DFT results

formula	space group	system	experiment	method	remark	atomic volume [A^3/atom]
rhombohedral AsSb	R3m	-	AsSb (R-3m): volume 25.35 Å³/atom (diffraction)	DFT-PBEsol	-	25.0
trigonal AlBGa2N4	P3m1	at a pressure of 6 GPa	-	MACE-MPA-0 (machine-learned potential)	-	9.7
tetragonal niobium monophosphide	I41md	-	-	DFT-r2SCAN	-	16.1
rhombohedral Hf5N8Si	R-3m	-	-	DFT-PBEsol	-	12.2
Zr2SnPtS8	C2/c	-	-	DFT-PBE	-	23.2
2H-copper indium oxide	-	-	CuInO2 (R-3m): volume 13.60 Å³/atom (diffraction)	DFT-PBE	-	14.3
cubic rhenium(VI) oxide	-	at a pressure of 5 GPa	ReO3 (Pm-3m) at ambient pressure: volume 13.02 Å³/atom (diffraction)	AM05	-	13.0
chalcopyrite CuGaSe2	I-42d	-	volume 21.76 Å³/atom (293 K, diffraction)	DFT (LDA)	-	21.0
trigonal Ni3SbSi5	P3m1	-	-	SevenNet-0 (machine-learned potential)	-	14.7
trigonal C2Si2SnTi	P3m1	-	-	MACE-MPA-0 (machine-learned potential)	-	14.0
rhombohedral AlGaO3	R3c	under biaxial strain of +2% in the (11-20) plane	-	PBE+D3	-	9.6
hexagonal Ga6MgMn6	P6/mmm	-	-	DFT-PBEsol	doubtful	13.7